First-principles data

We ran DFT (r2SCAN) on In<sub>3</sub>Na<sub>5</sub>O<sub>4</sub> (indium sodium oxide) (Pmm2, orthorhombic) and found that its unit-cell parameter a is 3.502 Å, its b-axis length is 7.609 Å, its lattice parameter c is 8.023 Å, its crystal density is 4.066 g/cm3, its average nearest-neighbour interatomic distance is 2.243 Å and its minimum first-shell distance around In is 2.138 Å. We ran TPSS on CdHgBeTe3 (P3m1) (-1.5% uniaxial strain along [1-100]) and found that its calculated smallest valence-to-conduction band gap at the same k-point is 0.504 eV. We ran PBE+D3(BJ) on MoReS<sub>2</sub>Te<sub>2</sub> (P3m1, trigonal) and found that its heat of formation is -0.3 eV per atom. We ran PBE+D3(BJ) on calcium nitride chloride (Ca<sub>2</sub>NCl) (R-3m, rhombohedral) and found that its calculated electronic band gap is 2.4 eV. When Zn3SSe2 (Cmc21) is calculated with DFT (r2SCAN), the unit-cell parameter a is 11.81 Å, the b-axis length is 6.812 Å, the lattice parameter c is 6.455 Å, the crystal density is 4.940 g/cm3, the average nearest-neighbour interatomic distance is 2.375 Å and the minimum first-shell distance around S is 2.336 Å. When ordered Sn<sub>0.5</sub>Si<sub>0.5</sub>O<sub>2</sub> (P2<sub>1</sub>/c, monoclinic) is calculated with rigid-ion Morse (force field), the cell volume per atom is 10 Å³ per atom. When intermetallic Mo<sub>6</sub>CoIr (Pm-3, cubic) (+1.5% (111) biaxial strain) is calculated with DFT (r2SCAN), the electronic density of states near the Fermi level (within about 0.2 eV) is 0.994 states/eV per atom, the spin polarization around the Fermi energy is -13.24 % and the largest atomic spin magnetic moment is 1.880 μ_B. When Zr<sub>2</sub>S<sub>2</sub>SeTe (P3m1, trigonal) is calculated with r2SCAN+rVV10, the electronic density of states near the Fermi level (within about 0.2 eV) is 0.161 states/eV per atom. When TaSi<sub>5</sub>C<sub>6</sub> (P3m1, trigonal) is calculated with DFT (LDA), the electronic density of states near the Fermi level (within about 0.4 eV) is 0.190 states/eV per atom. As measured, unstrained WS2 (C7, P63/mmc) has a density of 7.5 g/cm³. As measured, unstrained WS2 (hexagonal, P63/mmc) has a = 3.155, c = 12.35 Å. When tungsten disulfide (WS<sub>2</sub>) (P6<sub>3</sub>/mmc, hexagonal) (-3% (0001) biaxial strain) is calculated with PBE+D3(BJ), the unit-cell parameter a is 3.059 Å, the lattice parameter c is 12.26 Å, the crystal density is 8.292 g/cm3, the average nearest-neighbour interatomic distance is 2.390 Å, the minimum first-shell distance around W is 2.390 Å and the first-shell W bond distance (max.) is 2.390 Å. We ran DFT (LDA) on intermetallic Ni<sub>5</sub>CuSn<sub>6</sub> (P-3m1, trigonal) and found that its electronic density of states near the Fermi level (within about 0.4 eV) is 0.460 states/eV per atom. When GeC<sub>5</sub> (P3m1, trigonal) is calculated with HSE06@PBE, the calculated electronic band gap is 1.9 eV. When YTiAl2O6 (I-42m) is calculated with DFT (PBE), the cell volume per atom is 10 Å³ per atom. When Sn (diamond cubic (alpha-Sn), Fd-3m) is measured, the highest zone-centre phonon is 198 cm⁻¹ (film, 300 K, Raman spectroscopy). We ran DFT (PBE) on alpha-Sn (Fd-3m) (-1.6% uniaxial strain along [001]) (remark: without LO-TO splitting) and found that its highest-frequency Γ mode without LO–TO splitting is 175 cm⁻¹. When Cs<sub>2</sub>OsBr<sub>6</sub> (cesium osmium bromide) (Fm-3m, cubic) is calculated with HSEsol, the net spin moment is 0.2 μB/atom. When HgZn3S4 (P3m1) is calculated with PET-OMat-S+D3(BJ) (machine-learned potential), the cell volume per atom is 21 Å³ per atom.